Mo$_{3}$TiC$_{4}$ in P-6m2
functional: HSEsol
largest atomic spin magnetic moment: 0.451 μB

In2TeSe in R3m
functional: PET-OMAD-S+D3(BJ) (machine-learned potential)
atomic volume: 30.0 Å3/atom

ordered Mg$_{0.25}$Zn$_{0.75}$O in R-3m, (11-20)-oriented surface, 7.6 Å film
functional: HSE03
remark: doubtful: the step to a band edge, which was taken from another method's bands, may not hold here
calculated VBM–CBM gap: 1.40 eV
experiment: Mg0.25Zn0.75O (alloy, wurtzite, P63mc): band gap 3.8 eV (film, 300 K, optical absorption)

Ga$_{3}$PAsSb in Imm2, Ga-site Al ($\mathrm{Al_{Ga}}$) (next to 2 P and 2 Sb), 1 in 15
functional: PBE+D4
calculated maximum gap around the Fermi energy: 0.370 eV
calculated HOMO-LUMO energy gap ΔE$_{HL}$: 0.370 eV

ordered Sb$_{2}$Te$_{2.5}$Se$_{0.5}$ in P1, Te-site Cl ($\mathrm{Cl_{Te}}$) (site 2 of 5), 1 in 20
functional: DFT (PBEsol)
calculated HOMO-LUMO energy gap ΔE$_{HL}$: 0.000 eV

ZnYNaN$_{2}$ in I4mm, Zn-site Al ($\mathrm{Al_{Zn}}$), 1 in 5
functional: DFT (PBE)
calculated maximum gap around the Fermi energy: 0.533 eV
calculated HOMO-LUMO energy gap ΔE$_{HL}$: 0.000 eV

ordered Hf$_{0.75}$Zr$_{0.25}$SnS$_{2}$Se$_{2}$, two-dimensional crystal
functional: DFT (PBE)
formation energy from the elements: -0.86 eV/atom

TiHf$_{3}$CN$_{3}$ in R3m, N-site B ($\mathrm{B_{N}}$) (site 1 of 3), 8.33% B
functional: DFT (PBE)
D(E) averaged from about 0.4 eV below to about 0.4 eV above E$_{F}$: 0.293 states/eV per atom

SnAlZr$_{6}$ in Pm-3, Al-site Ge ($\mathrm{Ge_{Al}}$), 1 in 4
functional: TPSS
D(E) averaged from about 0.4 eV below to about 0.4 eV above E$_{F}$: 1.230 states/eV per atom

Au2Ag5PdIn2 in Pm
functional: DFT (PBE)
remark: doubtful: it includes the strain energy of another functional's geometry
formation energy from the elements: 0.00 eV/atom

C49 HfSi$_{2}$ in Cmcm, Si-site Ge ($\mathrm{Ge_{Si}}$) (next to 4 Hf and 4 Si), 5% Ge
functional: r2SCAN meta-GGA
D(E) averaged from about 0.4 eV below to about 0.4 eV above E$_{F}$: 0.229 states/eV per atom

ordered In$_{0.25}$Al$_{0.75}$As in P-4m2, neutral vacancy on the As sublattice ($\mathrm{V_{As}}$) (next to 2 Al and 2 In), 32-atom cell
functional: DFT-LDA
calculated maximum gap around the Fermi energy: 0.318 eV
calculated HOMO-LUMO energy gap ΔE$_{HL}$: 0.000 eV

Sn$_{3}$S$_{5}$Se in Cm, two-dimensional crystal, 1 layer
functional: PBE+D3(BJ)
remark: doubtful
EA: 5.12 eV

ordered Ga$_{0.5}$Al$_{0.5}$N in P3m1, N-site O ($\mathrm{O_{N}}$) (next to 4 Al), 6.25% O
functional: DFT (PBEsol)
a-axis lattice constant: 3.157 Å
length of lattice vector c: 10.23 Å
avg. dopant–NN distance (4 neighbors): 1.969 Å
volume change per atom: 1.114 %

MoTaCN in P3m1, neutral vacancy on the N sublattice ($\mathrm{V_{N}}$), 36-atom cell
functional: DFT (PBE)
average outward breathing displacement of the defect's nearest neighbours: 0.061 Å
largest atomic shift in the host crystal: 0.089 Å

chalcopyrite GaAgS$_{2}$ in I-42d, (110)-oriented surface, 10.2 Å film
functional: DFT (PBE)
surface energy σ: 0.33 J/m2

SrRbCO$_{3}$F in P-6m2
functional: HSE06 hybrid DFT
calculated VBM–CBM gap: 5.96 eV

Sn$_{2}$CGe in Pmn2$_{1}$, (100)-oriented surface, 5.8 Å film
functional: DFT-LDA
electron work function: 4.62 eV

NbTiCN in I-4m2
functional: r2SCAN meta-GGA
remark: doubtful: it includes the strain energy of another functional's geometry
energy relative to the composition-weighted average of TiNbN$_{2}$ and TiNbC$_{2}$ in their P4/mmm forms: -39.21 meV per atom

Mg2CdO3 in P-3m1, N substituting for O (next to 3 Cd and 3 Mg), 1 in 12
functional: DFT (PBEsol)
remark: doubtful
M$_{tot}$ per cell: 1 μB
largest atomic spin magnetic moment: 0.515 μB

Ga$_{2}$SbBi in R3m, (11-20)-oriented surface, 11.2 Å film
functional: DFT (PBE)
EA: 4.14 eV

wurtzite SiC, (10-10)-oriented surface, 8.0 Å film, hydrogen-capped
functional: r2SCAN meta-GGA
remark: doubtful: it includes the strain energy of another functional's geometry
E$_{surf}$ with the bulk solid and H$_{2}$ molecules as reference states: -0.002 J/m2

WMo5 in C2/m, (100) surface, 3.8 Å film
functional: r2SCAN meta-GGA
surface energy σ: 3.13 J/m2

Pb4SnSe5 in I4/mmm
functional: DFT (PBEsol)
a-axis lattice constant: 4.293 Å
length of lattice vector c: 30.36 Å
density ρ: 7.968 g cm⁻³
mean NN distance: 3.015 Å
smallest interatomic separation: 2.973 Å